When monoclinic Cd2Si2AsP3 (C2) is calculated with r²SCAN, the volume is 21.9 Å³ per atom.

When In2Se3 (Fddd) is calculated with r²SCAN+rVV10, the volume is 25.9 Å³ per atom. Experiment gives In2Se3 (R-3m) a volume of 27.85 Å³/atom (diffraction).